| Crystal | Symmetry | System | Method | Volume [A^3/atom] | observed |
|---|---|---|---|---|---|
| Al$_{4}$NiPd$_{2}$Co | I4mm | - | GGA-PBEsol | 13 | - |
| InCdScO$_{4}$ | R3m | - | r²SCAN | 14 | - |
| ZrSSe | P$\bar{3}$m1 | under 2 GPa | optB88-vdW | 23 | - |
| CdMgS2 | R3m | +1.5% biaxial strain in the (0001) plane | AM05 | 25 | - |
| Ge3Sn | R3m | - | GGA-PBEsol | 26 | - |
| MoVGe$_{4}$ | Pmc2$_{1}$ | - | rSCAN | 15 | - |
| V | Im$\bar{3}$m | - | GGA-PBE | 13 | volume 13.82 Å³/atom (diffraction) |
| TaSi$_{2}$C$_{3}$ | P3m1 | biaxial ε$_{∥}$ = -0.8%, (0001) plane | r²SCAN | 11 | - |
| TiHfN | Pmn2$_{1}$ | biaxial ε$_{∥}$ = +1.2%, (010) plane | GGA-PBEsol | 14 | - |
| Mg$_{4}$Cd$_{3}$O$_{7}$ | Imm2 | -1% axial strain in the [010] direction | LDA | 13 | - |
| monoclinic BiBa$_{2}$SbO$_{6}$ | - | - | r²SCAN | 16 | volume 15.54 Å³/atom (diffraction) |
| ReNbS$_{2}$Se$_{2}$ | P3m1 | - | LDA | 18 | - |
| NbTaS$_{5}$ | Amm2 | - | GGA-PBEsol | 24 | - |
| wurtzite MgO | P6$_{3}$mc | -2.4% axial strain in the [1$\bar{1}$00] direction | PBE+D3(BJ) | 12 | unstrained MgO (Fm-3m): volume 9.34 Å³/atom (diffraction) |
| CaSi | Fm$\bar{3}$m | - | PBE+D3(BJ) | 27 | CaSi (Cmcm): volume 24.22 Å³/atom (diffraction) |
| rock-salt SrO | - | under 2 GPa | GGA-PBEsol | 17 | SrO (Fm-3m) at ambient pressure: volume 17.18 Å³/atom (diffraction) |